| Crystal | Space group | System | measured | Functional | Remark | Result |
|---|---|---|---|---|---|---|
| ZnSiO3 | Ibam, No. 72 | starting from the Ibam structure | ZnSiO3 (orthorhombic, Pbca): formation enthalpy = -1232 kJ/mol, or -2.554 eV/atom | r2SCAN | doubtful: it includes the strain energy of another functional's geometry | formation energy -2.48 eV per atom |
| LaHfNO2 | Imma | - | LaHfNO2 (Pnma): band gap = 3.35 eV | SCAN | - | calculated smallest direct gap 2.615 eV |
| SnSi4 | Cm | -2.4% biaxial strain in the (001) plane | - | GFN1-xTB (tight binding) | - | volume 23.0 Å³ per atom |
| Cs2PtGe2 | P-3m1 | - | - | PBEsol | - | density 4.535 g/cm³; mean distance to the nearest neighbour 2.805 Å; lattice constant a 6.133 Å; lattice constant c 6.813 Å; mean distance from the Ge site to its first shell of neighbours 2.187 Å |
| InGaO3 | Pnma, No. 62 | - | - | r2SCAN+rVV10 | - | formation energy -2.02 eV per atom |
| CdZn3S4 | P3m1 | - | Cd0.25Zn0.75S (alloy, P63mc): band gap = 3.2 eV (film, optical absorption) | PW91 | - | calculated smallest direct gap 1.462 eV |
| BaIn2P2 | P63/mmc, No. 194 | - | - | PET-MAD-S 1.6 (machine-learned potential) | - | lowest optical phonon at the zone centre (negative if imaginary) 32.13 cm⁻¹ |
| IrCuAl6 | P-6m2, No. 187 | - | - | PBE | - | volume 15.6 Å³ per atom |
| GaAl6P7 | R3m, No. 160 | - | - | LDA | - | hole mass (harmonic mean over directions) 0.342 m_e |
| FeCo2Ni | P4/mmm, No. 123 | - | - | LDA | - | net magnetic moment 1.58 μB per atom |
| ZnReN2 | P63/mmc, No. 194 | - | - | PBEsol | - | calculated band gap 0.00 eV |
| Pt5NiGe3Si | Amm2, No. 38 | -2% [100] uniaxial strain | - | PBEsol | - | density of states within about 0.2 eV of the Fermi level 0.421 states/eV per atom; energy relative to the unstrained cell 4.079 meV/atom; uniaxial stress, positive in tension -4.281 GPa |
| PbSiP2 | R3m | at 4 GPa | - | PBE+D3(BJ) | doubtful: the k-mesh, or the interpolation on it, may be too coarse | lattice constant a 3.599 Å; lattice constant c 24.25 Å; density 5.444 g/cm³; mean distance to the nearest neighbour 2.323 Å; shortest distance from Pb to its first shell of neighbours 2.632 Å; longest distance from Pb to its first shell of neighbours 2.632 Å |
| GaB3N2P2 | Cm, No. 8 | biaxially strained by -2% in the (001) plane | - | PBE+D3(BJ) | - | lattice constant a 11.80 Å; lattice constant b 2.828 Å; lattice constant c 10.22 Å; density 3.747 g/cm³; mean distance to the nearest neighbour 1.665 Å; shortest distance from B to its first shell of neighbours 1.414 Å |
| Bi2TiAlO6 | P4/mmm, No. 123 | - | - | PBEsol | - | volume 11.5 Å³ per atom |
| PtPd2 | Fmmm, No. 69 | - | - | PBE | doubtful | density of states within about 0.4 eV of the Fermi level 1.620 states/eV per atom |
| TiMoSeTe3 | P3m1, No. 156 | - | - | rev-vdW-DF2 | - | lattice constant a 3.546 Å; lattice constant c 13.76 Å; density 6.710 g/cm³; mean distance to the nearest neighbour 2.698 Å; shortest distance from Se to its first shell of neighbours 2.581 Å; longest distance from Se to its first shell of neighbours 2.581 Å |
| PbSiGeC | R3m, No. 160 | constrained to the SnSiGeC lattice | - | PBE | - | density of states at the Fermi level 0.051 states/eV per atom |
| Mg2TlAlCl8 | Cmmm, No. 65 | pressurized to 2 GPa | - | PBEsol | - | calculated smallest direct gap 2.651 eV |
| Lu2Hf2O7 pyrochlore | - | - | - | r2SCAN+rVV10 | - | bulk modulus 191 GPa |
| BeBrCl | Ima2, No. 46 | - | - | r2SCAN+D3(BJ) | - | volume 24.2 Å³ per atom |
| In2AlPSb2 | Imm2, No. 44 | - | - | PBEsol | - | volume 29.4 Å³ per atom |
| ordered Zr5Al0.5Ga0.5Sb3 | P-31m, No. 162 | - | - | PET-MAD-S 1.6 (machine-learned potential) | - | formation energy -0.84 eV per atom |
| AgCuAl2 | P2/m, No. 10 | - | - | PET-OMAD-S (machine-learned potential) | - | volume 14.7 Å³ per atom |